DFT results

Task: estimate the r2SCAN result for MnW5C6 (P-62m, no. 189).
Answer: largest atomic moment 0.95 μB, magnetisation 0.00 T, size of the spin polarisation at Fermi level 0.00 % and lead of parallel spins over the best other order -5 meV per magnetic atom

Q: What does r2SCAN+U give for Ca11AgCo8Ge12O48 (C2) (remark: the magnetic order is undecided)?
A: The largest atomic moment is 3.07 μB, the magnetisation is 0.01 T and the lead of parallel spins over the best other order is -10 meV per magnetic atom.

Q: What does r2SCAN give for Mn2Sb (F-43m, no. 216)?
A: The largest atomic moment is 4.09 μB, the magnetisation is 0.19 T and the size of the spin polarisation at Fermi level is 75 %.
In the lab, Mn2Sb (Cu2Sb type, P4/nmm) shows an ordered moment of 3.87 μB (for Mn, site M(II)). In the lab, Mn2Sb (tetragonal Fe2As type, P4/nmm) shows a saturation magnetisation of 0.29 T (298 K).

Task: estimate the r2SCAN result for ZrSc2Y2GdO12 (Cm, no. 8) (remark: the magnetic order is undecided).
Answer: largest atomic moment 6.87 μB, magnetisation 0.37 T and lead of parallel spins over the best other order -1 meV per magnetic atom

Q: What does r2SCAN+U give for VCuO3 (R3c, no. 161)?
A: The largest atomic moment is 0.70 μB, the magnetisation is 0.00 T and the size of the spin polarisation at Fermi level is 100 %.

Task: estimate the r2SCAN result for W4VFeSe12 (Pm, no. 6).
Answer: largest atomic moment 1.66 μB, magnetisation 0.00 T and lead of parallel spins over the best other order -83 meV per magnetic atom

Q: What does r2SCAN+U give for TiNi7Y7LiF40 (P1, no. 1) (remark: the magnetic order is undecided)?
A: The largest atomic moment is 1.75 μB, the magnetisation is 0.03 T and the lead of parallel spins over the best other order is -7 meV per magnetic atom.

Q: What does r2SCAN+U give for La7Cu16TaO32 (P2) (remark: the magnetic order is undecided)?
A: The largest atomic moment is 0.62 μB, the magnetisation is 0.18 T, the size of the spin polarisation at Fermi level is 100 % and the lead of parallel spins over the best other order is 2 meV per magnetic atom.

Task: estimate the r2SCAN result for MnKS2 (C2/m, no. 12).
Answer: largest atomic moment 4.02 μB, magnetisation 0.00 T and lead of parallel spins over the best other order -209 meV per magnetic atom

Task: estimate the r2SCAN+U result for CuMnTeO6 (P42nm).
Answer: largest atomic moment 2.99 μB, magnetisation 0.25 T, size of the spin polarisation at Fermi level 100 % and lead of parallel spins over the best other order -62 meV per magnetic atom

Q: What does r2SCAN give for Ni8Mn2TaSc (P-4m2, no. 115)?
A: The largest atomic moment is 3.90 μB, the magnetisation is 0.78 T, the size of the spin polarisation at Fermi level is 38 % and the lead of parallel spins over the best other order is 89 meV per magnetic atom.

Task: estimate the r2SCAN result for GaBe3Ti2 (P6_3/mmc, no. 194) (remark: the magnetic order is undecided).
Answer: largest atomic moment 0.90 μB, magnetisation 0.40 T, size of the spin polarisation at Fermi level 35 % and lead of parallel spins over the best other order 1 meV per magnetic atom

Q: What does r2SCAN+rVV10 give for Nb4GaS9 (P3m1, no. 156) (remark: the magnetic order is undecided)?
A: The largest atomic moment is 0.11 μB, the magnetisation is 0.02 T and the size of the spin polarisation at Fermi level is 17 %.

Task: estimate the r2SCAN result for ZrY6Te8 (P-1, no. 2) (remark: the magnetic order is undecided).
Answer: largest atomic moment 0.75 μB, magnetisation 0.02 T, size of the spin polarisation at Fermi level 26 % and lead of parallel spins over the best other order 5 meV per magnetic atom

Task: estimate the r2SCAN+U result for Pa2NiO6 (P321, no. 150) (remark: the magnetic order is undecided).
Answer: largest atomic moment 1.70 μB, magnetisation 0.06 T and lead of parallel spins over the best other order 0.0 meV per magnetic atom

Q: What does r2SCAN+U give for GdNiO3 (Pnma) (remark: the magnetic order is undecided)?
A: The largest atomic moment is 6.86 μB, the magnetisation is 1.72 T and the lead of parallel spins over the best other order is 1 meV per magnetic atom.
In experiments on it, the saturation moment per atom is 1.5 μB (powder, in a saturating field, 2 K, magnetization to 14 T).

Task: estimate the r2SCAN+U result for FeMn5Ag6F36 (P-1, no. 2) (remark: the magnetic order is undecided).
Answer: largest atomic moment 3.96 μB, magnetisation 0.25 T, size of the spin polarisation at Fermi level 100 % and lead of parallel spins over the best other order -39 meV per magnetic atom

Task: estimate the r2SCAN+U+rVV10 result for Fe9Si12B3O40NH8 (Cm) (remark: the magnetic order is undecided).
Answer: largest atomic moment 3.46 μB, magnetisation 0.41 T and lead of parallel spins over the best other order 0.0 meV per magnetic atom

Task: estimate the r2SCAN result for ScCoPtGa (F-43m).
Answer: largest atomic moment 1.59 μB, magnetisation 0.00 T, size of the spin polarisation at Fermi level 0.00 % and lead of parallel spins over the best other order -38 meV per magnetic atom

Q: What does r2SCAN give for Mn3FeTa2N6 (P21)?
A: The largest atomic moment is 3.69 μB, the magnetisation is 0.00 T and the lead of parallel spins over the best other order is -260 meV per magnetic atom.

Task: estimate the r2SCAN result for ZrTb5N6 (P6_3/mmc, no. 194) (remark: 4f moments left out; the magnetic order is undecided).
Answer: largest atomic moment 0.20 μB, magnetisation 0.00 T, size of the spin polarisation at Fermi level 0.00 % and lead of parallel spins over the best other order 0.0 meV per magnetic atom

Task: estimate the r2SCAN+U result for MnAlTi5TaO16 (Cmm2).
Answer: largest atomic moment 2.59 μB, magnetisation 0.00 T and lead of parallel spins over the best other order -3 meV per magnetic atom

Q: What does r2SCAN give for NpAl3 (Pm-3m)?
A: The largest atomic moment is 3.54 μB, the magnetisation is 0.00 T, the size of the spin polarisation at Fermi level is 0.00 % and the lead of parallel spins over the best other order is -125 meV per magnetic atom.
Measurements on it find an ordered moment of 1.3 μB (polycrystal, for Np, neutron diffraction and 237Np Mössbauer spectroscopy).

Task: estimate the r2SCAN result for AlCo5Th4Y8 (Immm, no. 71).
Answer: largest atomic moment 1.63 μB, magnetisation 0.00 T, size of the spin polarisation at Fermi level 0.00 % and lead of parallel spins over the best other order -19 meV per magnetic atom

Q: What does r2SCAN give for Au17Ag9Gd (Cm, no. 8) (remark: the magnetic order is undecided)?
A: The largest atomic moment is 7.04 μB, the magnetisation is 0.00 T, the size of the spin polarisation at Fermi level is 0.00 % and the lead of parallel spins over the best other order is -2 meV per magnetic atom.

Task: estimate the r2SCAN+rVV10 result for Y3N2 (R-3m) (remark: the magnetic order is undecided).
Answer: largest atomic moment 0.10 μB, magnetisation 0.02 T and lead of parallel spins over the best other order 2 meV per magnetic atom

Q: What does r2SCAN give for Ti2VOs3 (P-3m1) (remark: the magnetic order is undecided)?
A: The largest atomic moment is 0.25 μB, the magnetisation is 0.04 T, the size of the spin polarisation at Fermi level is 40 % and the lead of parallel spins over the best other order is 1 meV per magnetic atom.

Q: What does r2SCAN give for Cu3Ni5W (Amm2, no. 38) (remark: the magnetic order is undecided)?
A: The largest atomic moment is 0.48 μB, the magnetisation is 0.06 T, the size of the spin polarisation at Fermi level is 6 % and the lead of parallel spins over the best other order is 0.0 meV per magnetic atom.

Q: What does r2SCAN+U give for MnNiF4 (P2_1/c, no. 14)?
A: The largest atomic moment is 4.25 μB, the magnetisation is 0.53 T and the lead of parallel spins over the best other order is -17 meV per magnetic atom.

Q: What does r2SCAN give for Al2Eu3Si3O12 (Ia-3d, no. 230) (remark: the magnetic order is undecided)?
A: The largest atomic moment is 6.63 μB, the magnetisation is 1.09 T and the lead of parallel spins over the best other order is 1 meV per magnetic atom.

Q: What does r2SCAN give for melanothallite (Cu2OCl2)?
A: The largest atomic moment is 0.57 μB, the magnetisation is 0.00 T and the lead of parallel spins over the best other order is -20 meV per magnetic atom.
Experimentally, it has an ordered moment of 0.66 μB (single crystal, for Cu, single-crystal neutron diffraction).

Task: estimate the r2SCAN+rVV10 result for Mg3MnB8F32 (C2/m, no. 12) (remark: the magnetic order is undecided).
Answer: largest atomic moment 4.25 μB, magnetisation 0.12 T and lead of parallel spins over the best other order 0.0 meV per magnetic atom